{"formula": "Ir4Rh", "sg": "No. 87", "xc": "DFT (PBEsol)", "volume per atom [Å³ per atom]": 14.0}
{"formula": "alpha-ZrSi", "sg": "Pnma", "xc": "PET-MAD-S 1.6 (machine-learned potential)", "volume per atom [Å³ per atom]": 17.7, "measured": "volume = 17.41 Å³/atom (diffraction)"}
{"formula": "ordered LaCoSi1.5Ge1.5", "sg": "No. 25", "case": "periodic 1/1 multilayer", "xc": "r2SCAN meta-GGA", "volume per atom [Å³ per atom]": 17.6}
{"formula": "Ni3Cu", "sg": "Imm2", "xc": "MACE-MPA-0 (machine-learned potential)", "volume per atom [Å³ per atom]": 11.1}
{"formula": "CsPbAs", "sg": "No. 160", "xc": "r2SCAN meta-GGA", "volume per atom [Å³ per atom]": 38.2}
{"formula": "LiSeAsS", "sg": "Pm", "xc": "PET-MAD-S 1.6 (machine-learned potential)", "volume per atom [Å³ per atom]": 20.9}
{"formula": "Rb4CuAgP2", "sg": "C2/m", "case": "1 + 1 superlattice", "xc": "HSE06 hybrid DFT", "volume per atom [Å³ per atom]": 30.9}
{"formula": "Y2MoO2", "sg": "No. 139", "xc": "rMS-RPBEl", "volume per atom [Å³ per atom]": 19.2}
{"formula": "YLuTa2N4", "sg": "P-6m2", "case": "2 + 2 superlattice", "xc": "r2SCAN meta-GGA", "volume per atom [Å³ per atom]": 11.9}
{"formula": "FeRuN4", "sg": "No. 10", "case": "periodic 1/1 multilayer", "xc": "mBEEF", "volume per atom [Å³ per atom]": 8.3}
{"formula": "ordered Hf0.5Ti0.5Cr2", "sg": "No. 216", "case": "periodic 1/1 multilayer", "xc": "MS-B86bl", "volume per atom [Å³ per atom]": 13.8}
{"formula": "L12 TiPt3", "xc": "HSEsol", "volume per atom [Å³ per atom]": 14.6, "measured": "volume = 14.80 Å³/atom (diffraction)"}
{"formula": "TiTaRuNi3", "sg": "No. 160", "xc": "r2SCAN meta-GGA", "volume per atom [Å³ per atom]": 13.1}
{"formula": "CaScCuSe3", "sg": "P21/m", "xc": "PET-OMat-S (machine-learned potential)", "volume per atom [Å³ per atom]": 22.4}
{"formula": "MgGeSbAs", "sg": "No. 24", "case": "periodic 1/1 multilayer", "xc": "SG4", "volume per atom [Å³ per atom]": 27.4}
{"formula": "TiCl2I2", "sg": "No. 65", "xc": "rev-vdW-DF2", "volume per atom [Å³ per atom]": 29.5}
{"formula": "HfZrCu2Ga2", "sg": "P-3m1", "case": "1 + 1 superlattice", "xc": "MACE-MPA-0 (machine-learned potential)", "volume per atom [Å³ per atom]": 16.4}
{"formula": "CeCoSiH", "sg": "No. 129", "xc": "DFT (PBEsol)", "volume per atom [Å³ per atom]": 13.8}
{"formula": "SrNiRuSiGe", "sg": "No. 115", "case": "periodic 2/2 multilayer", "xc": "SevenNet-0 (machine-learned potential)", "volume per atom [Å³ per atom]": 18.5}
{"formula": "LaLuK2F8", "sg": "P4/mmm", "case": "1 + 1 superlattice", "xc": "DFT-LDA", "volume per atom [Å³ per atom]": 14.8}
{"formula": "Cs5KSbAs", "sg": "P-6m2", "case": "1 + 1 superlattice", "xc": "PET-OMat-S (machine-learned potential)", "volume per atom [Å³ per atom]": 52.8}
{"formula": "CrMoB", "sg": "No. 125", "case": "periodic 2/2 multilayer", "xc": "DFT (PBEsol)", "volume per atom [Å³ per atom]": 10.6}
{"formula": "CoSi", "sg": "No. 62", "xc": "r2SCAN meta-GGA", "volume per atom [Å³ per atom]": 11.3}
{"formula": "NiHgGa", "sg": "No. 131", "xc": "WC", "volume per atom [Å³ per atom]": 17.0}